Simulation summary

We ran r²SCAN on RbBa2Sr2BiCu2O8 (P-1, #2) and found that its maximum local magnetic moment is 0.43 Bohr magnetons, its saturation magnetization is 0.00 T and its lowest energy among non-FM spin configurations, referenced to FM is -58 meV per magnetic atom.

When indium monotelluride (InTe) (R3m, #160) is calculated with r²SCAN+rVV10, the bulk modulus B0 is 23 GPa. Experimentally, InTe (I4/mcm) has a bulk modulus of 28.7 GPa (high-pressure diffraction).

We ran HSE06 on La5Al3Ti3O18 (P-1, #2) and found that its density ρ is 5.95 g/cm^3 and its energy above the convex hull of competing phases is 19 meV per atom.

When Sc5SiSe5 (C2/m, #12) is calculated with r²SCAN+rVV10, the heat of formation is -1.77 eV atom⁻¹.

We ran r²SCAN+rVV10 on Mg2IrZn (Fm-3m, #225) and found that its bulk modulus B0 is 110 GPa.

We ran r²SCAN on Ba2Ca(BO3)2 (C2/m, #12) and found that its bulk modulus B0 is 86 GPa.

When beta-gallium germanium telluride is calculated with r²SCAN+D4, the heat of formation is -0.28 eV atom⁻¹.

We ran HSE06 on ZnBe2N2 (R-3m, #166) and found that its calculated smallest valence-to-conduction band separation at the same k-point is 2.88 eV.

We ran r²SCAN on AuThN (P4/nmm, #129) and found that its density ρ is 12.07 g/cm^3, its energy above the convex hull of competing phases is -13 meV per atom, its cohesion energy is 6.14 eV atom⁻¹ and its Fermi-level density of states is 0.03 per eV per atom.

We ran r²SCAN on V5Cu4 (Fmmm) and found that its heat of formation is 0.02 eV atom⁻¹.

We ran r²SCAN on TaNi2Ru (Ama2, #40) and found that its density ρ is 12.86 g/cm^3, its energy above the convex hull of competing phases is 22 meV per atom, its cohesion energy is 6.17 eV atom⁻¹ and its Fermi-level density of states is 0.76 per eV per atom.

When MgRe2N4 (Pnnm) is calculated with r²SCAN, the net magnetization is 0.00 μ_B/atom.